{"compound": "RbKCl2", "space_group": "Fm-3m", "method": "HSE", "lattice constant a [Å]": 7.792, "density [g/cm³]": 2.745, "mean distance to the nearest neighbour [Å]": 3.374, "measured": "K0.5Rb0.5Cl (alloy, rock salt, Fm-3m): density = 2.434 g/cm³ (300 K, X-ray density)"}
{"compound": "Sc₃Pt₂Al", "space_group": "Immm, no. 71", "system": "biaxially strained by -1% in the (001) plane", "method": "r²SCAN", "lattice constant a [Å]": 3.565, "lattice constant b [Å]": 4.311, "lattice constant c [Å]": 14.62, "density [g/cm³]": 8.162, "mean distance to the nearest neighbour [Å]": 2.713, "shortest distance from Al to its first shell of neighbours [Å]": 2.797}
{"compound": "Rb₂NaRhI₄Br₂", "space_group": "C2/m, no. 12", "method": "r²SCAN", "lattice constant a [Å]": 13.43, "lattice constant b [Å]": 7.926, "lattice constant c [Å]": 7.311, "density [g/cm³]": 4.161, "mean distance to the nearest neighbour [Å]": 2.817, "β of the conventional cell [°]": 98.64}
{"compound": "wolframite-type ScTaO₄", "system": "ε_[100] = +2%, uniaxial", "method": "r²SCAN", "lattice constant a [Å]": 4.903, "lattice constant b [Å]": 5.638, "lattice constant c [Å]": 5.077, "density [g/cm³]": 6.863, "mean distance to the nearest neighbour [Å]": 1.955, "shortest distance from Sc to its first shell of neighbours [Å]": 2.085}
{"compound": "CoNi₂CuAl₄", "space_group": "Pmmm, no. 47", "method": "r²SCAN", "lattice constant a [Å]": 2.846, "lattice constant b [Å]": 5.717, "lattice constant c [Å]": 5.848, "density [g/cm³]": 6.070, "mean distance to the nearest neighbour [Å]": 2.474}
{"compound": "Zn₅SSe₃Te", "space_group": "Imm2, no. 44", "method": "r²SCAN", "lattice constant a [Å]": 4.039, "lattice constant b [Å]": 4.040, "lattice constant c [Å]": 28.39, "density [g/cm³]": 5.186, "mean distance to the nearest neighbour [Å]": 2.449}
{"compound": "Mg3ZnO4", "space_group": "C2/m", "system": "-1.6% biaxial strain in the (010) plane", "method": "r²SCAN", "lattice constant a [Å]": 9.725, "lattice constant b [Å]": 3.010, "lattice constant c [Å]": 5.080, "density [g/cm³]": 4.589, "mean distance to the nearest neighbour [Å]": 2.067, "shortest distance from O to its first shell of neighbours [Å]": 2.061}
{"compound": "stannite-type Cu₂HgGeS₄", "method": "r²SCAN", "lattice constant a [Å]": 5.507, "lattice constant c [Å]": 10.49, "density [g/cm³]": 5.515, "mean distance to the nearest neighbour [Å]": 2.304, "mean distance from Cu to its 4 nearest neighbours [Å]": 2.299, "measured": "a = 5.49 Å, density = 5.53 g/cm³ (stannite, 300 K, X-ray)"}
{"compound": "BeZn₃S₂Se₂", "space_group": "Amm2, no. 38", "method": "r²SCAN", "lattice constant a [Å]": 3.826, "lattice constant b [Å]": 7.621, "lattice constant c [Å]": 10.82, "density [g/cm³]": 4.495, "mean distance to the nearest neighbour [Å]": 2.277, "mean distance from Se to its 4 nearest neighbours [Å]": 2.387}
{"compound": "Ag₂Au", "space_group": "I4/mmm, no. 139", "system": "biaxially strained by +2% in the (001) plane", "method": "r²SCAN", "lattice constant a [Å]": 2.958, "lattice constant c [Å]": 11.96, "density [g/cm³]": 13.09, "mean distance to the nearest neighbour [Å]": 2.888, "shortest distance from Au to its first shell of neighbours [Å]": 2.892, "longest distance from Au to its first shell of neighbours [Å]": 2.958}
{"compound": "Fe₂Pt₃Ni", "space_group": "C2/m, no. 12", "method": "r²SCAN", "lattice constant a [Å]": 8.235, "lattice constant b [Å]": 3.882, "lattice constant c [Å]": 5.309, "density [g/cm³]": 15.26, "mean distance to the nearest neighbour [Å]": 2.627, "β of the conventional cell [°]": 104.3}
{"compound": "Mo₄S₃SeTe₄", "space_group": "P3m1, no. 156", "system": "biaxially strained by -1.6% in the (0001) plane", "method": "r2SCAN+rVV10", "lattice constant a [Å]": 3.308, "lattice constant c [Å]": 27.02, "density [g/cm³]": 6.935, "mean distance to the nearest neighbour [Å]": 2.569, "shortest distance from S to its first shell of neighbours [Å]": 2.429, "longest distance from S to its first shell of neighbours [Å]": 2.436}
{"compound": "MgYSn2", "space_group": "P4/mmm", "method": "r²SCAN", "lattice constant a [Å]": 4.754, "lattice constant c [Å]": 4.363, "density [g/cm³]": 5.904, "mean distance to the nearest neighbour [Å]": 3.226}
{"compound": "Co₂Zn₂Ge", "space_group": "P3̄m1, no. 164", "method": "r²SCAN", "lattice constant a [Å]": 3.936, "lattice constant c [Å]": 4.944, "density [g/cm³]": 8.042, "mean distance to the nearest neighbour [Å]": 2.397, "shortest distance from Co to its first shell of neighbours [Å]": 2.348, "longest distance from Co to its first shell of neighbours [Å]": 2.611}
{"compound": "Ca2Al2Se5", "space_group": "P-3m1", "method": "HSE06+D3", "lattice constant a [Å]": 4.007, "lattice constant c [Å]": 16.84, "density [g/cm³]": 3.751, "mean distance to the nearest neighbour [Å]": 2.526}
{"compound": "InAl₂P₃", "space_group": "Imm2, no. 44", "system": "under 1 GPa pressure", "method": "r²SCAN", "lattice constant a [Å]": 3.948, "lattice constant b [Å]": 11.85, "lattice constant c [Å]": 5.591, "density [g/cm³]": 3.324, "mean distance to the nearest neighbour [Å]": 2.383, "shortest distance from Al to its first shell of neighbours [Å]": 2.352}